First-principles data

Within AM05, neutral interstitial H in trigonal BaSi2 (space group No. 164) (in the barium-rich limit, using a cell of 27 atoms) (remark: doubtful: it includes the strain energy of another functional's geometry) is found to have a formation energy of -0.15 eV.
Within SG4, the (010) surface of InAl2N3 (space group Cc) (14.6 Å film) is found to have an ionisation energy of 5.07 eV.
Al2CaPd3 (space group No. 191) was studied in HSE06, where its calculated band gap Eg equals 0.00 eV.
A (100)-oriented surface of BaGePdSi2 (space group No. 107) (4.4 Å slab) was studied in rev-vdW-DF2 (remark: doubtful), where its near-Fermi-level density of states (DOS, window half-width ≈ 0.2 eV) equals 0.574 states/eV per atom.
Within LDA, GaBN2 (space group Amm2) (remark: doubtful: it includes the strain energy of another functional's geometry) is found to have a ΔH_mix relative to BN (P-6m2) and GaN (P-6m2) of 180.9 meV atom⁻¹.
NaO2S (space group No. 13) was studied in PBEsol, where its unit-cell parameter a equals 6.430 Å, its lattice parameter b equals 6.475 Å, its c equals 6.620 Å, its calculated density equals 2.396 g/cm^3, its mean distance to the closest neighbouring atom equals 1.726 Å and its lattice angle β of the conventional cell equals 118.9 degrees. When it is measured, a = 6.404, b = 6.559, c = 6.586 Å (X-ray diffraction, on the paper's own axes) and the density is 2.37 g/cm³.
A (0001) film of CaAu3Zn3 (about 10 Å thick (on the ordered crystal's own axes), with La for the outermost Ca) was studied in r2SCAN, where its E_vac − EF equals 3.23 eV.
Within HSE06, double perovskite CuIrO6Sr2 (remark: not the ground state) is found to have a net magnetization of 0.40 μ_B/atom.
Al4Fe3 (space group No. 12) was studied in HSE03, where its near-Fermi-level density of states (DOS, window half-width ≈ 0.4 eV) equals 0.244 states/eV per atom, its DOS spin polarization near EF equals -22.91 % and its maximum spin magnetic moment on a single atom equals 2.637 μ_B.
A neutral Pt-on-In antisite in InPt2SrZn (space group No. 119) (supercell of 25 atoms) was studied in HSE06, where its near-Fermi-level density of states (DOS, window half-width ≈ 0.4 eV) equals 0.342 states/eV per atom.
Within SOGGA, a two-dimensional (2D) nanosheet of Hf2S10Ti2Zr (space group No. 12) (1-layer slab) is found to have a CBM depth below vacuum of 5.56 eV.
Within HISS, a (110)-oriented surface of Ga2LaSc (space group No. 225) (10.0 Å slab) is found to have a calculated band gap Eg of 0.00 eV.
Within PET-OMat-S (machine-learned potential), MgScAu2Si2 (space group P-6m2) is found to have a bulk modulus B of 97 GPa.
Within r2SCAN, the (110) surface of Hf3Zn2In (space group P4/mmm) (8.5 Å film) is found to have a near-Fermi-level density of states (DOS, window half-width ≈ 0.2 eV) of 0.858 states/eV per atom.
Within HISS, Cd5SSe2Te2 (space group No. 8) is found to have a calculated minimum direct band gap of 1.652 eV and a hole conductivity effective mass (directional harmonic mean) of 0.303 m_0.
Within MACE-MPA-0 (machine-learned potential), a (010)-oriented surface of AgCoF4 (space group No. 65) (3.6 Å slab) (remark: not the ground state) is found to have a surface formation energy of 0.07 J/m^2.
A neutral Sb-on-Y antisite (next to 3 As and 3 Te) in As3SbTe4Y8 (space group No. 166) (supercell of 32 atoms) was studied in PBEsol, where its near-Fermi-level density of states (DOS, window half-width ≈ 0.4 eV) equals 0.357 states/eV per atom.
Within PBEsol, a (110)-oriented surface of AuCaLaZn (space group No. 216) (7.7 Å slab) is found to have a near-Fermi-level density of states (DOS, window half-width ≈ 0.2 eV) of 0.953 states/eV per atom.
HfN5Nb4 (space group No. 87) was studied in PBEsol+DMFT, where its highest long-lived on-site d-electron moment in the paramagnetic (PM) phase equals 0.111 μ_B, its highest instantaneous on-site magnetic moment of the d electrons equals 1.588 μ_B and its quasiparticle mass enhancement equals 1.095.
AlSe2Tl (space group No. 140) was studied in MACE-MPA-0 (machine-learned potential), where its formation energy per atom equals -0.76 eV per atom.
Within HSEsol, RhCu4Zn5 (space group P4/mmm) is found to have a calculated band gap Eg of 0.00 eV.
tetragonal BaFe2As2 (space group I4/mmm) was studied in PBEsol, where its unit-cell parameter a equals 3.919 Å, its c equals 12.40 Å, its calculated density equals 6.952 g/cm^3, its mean distance to the closest neighbouring atom equals 2.512 Å and its separation of the closest pair of atoms equals 2.300 Å. When it is measured, a = 3.963 Å.
Within PBEsol, Pt-site Fe in HfIrNiPt (space group No. 47) (1 of 8 replaced) is found to have a near-Fermi-level density of states (DOS, window half-width ≈ 0.4 eV) of 0.659 states/eV per atom, a DOS spin polarization near EF of -13.43 %, a total spin magnetic moment of the cell of 4.765 μ_B and a maximum spin magnetic moment on a single atom of 2.383 μ_B.
A neutral Mg-on-Zn antisite in InLaMgZn2 (space group No. 119) (supercell of 25 atoms) was studied in HSE12s, where its near-Fermi-level density of states (DOS, window half-width ≈ 0.4 eV) equals 0.472 states/eV per atom.
Al-site Zn in Al2CTa3 (space group No. 213) (1 of 8 replaced) was studied in r2SCAN, where its substitutional energy equals 0.26 eV.
A (11-20)-oriented surface of AsGa3InSb3 (space group No. 160) (10.8 Å slab) was studied in r2SCAN, where its surface formation energy equals 0.45 J/m^2.
Within rev-vdW-DF2, Sc-site Ta in Pt2RhSc (space group No. 123) (1 of 8 replaced) (remark: doubtful: it includes the strain energy of another functional's geometry) is found to have a substitutional energy of 0.41 eV.
Within r2SCAN, Sn substituting for Al (5-fold site) in BaZnAl3 (space group I4mm) (1 in 15) is found to have a unit-cell parameter a of 4.480 Å, a c of 11.47 Å, a mean dopant-site bond length (CN = 5) of 2.842 Å and a per-atom volume change ΔV/V0 of 1.325 %.
Within AM05, AgAu6In2Sb (space group No. 8) is found to have a near-Fermi-level density of states (DOS, window half-width ≈ 0.4 eV) of 0.293 states/eV per atom.
Within HSE06, a (001) film of Nb2W (about 10 Å thick, with Ta for the outermost Nb) is found to have a calculated band gap Eg of 0.00 eV.
A neutral Ag-on-Pd antisite (site 2 of 4) in Ag2Pd9Pt (space group No. 123) (pure-element reservoirs, 24-atom supercell) was studied in PBEsol, where its formation energy equals -0.06 eV.
Within SevenNet-l3i5 (machine-learned potential), Ir2Yb (space group No. 227) is found to have a formation energy per atom of -0.61 eV per atom.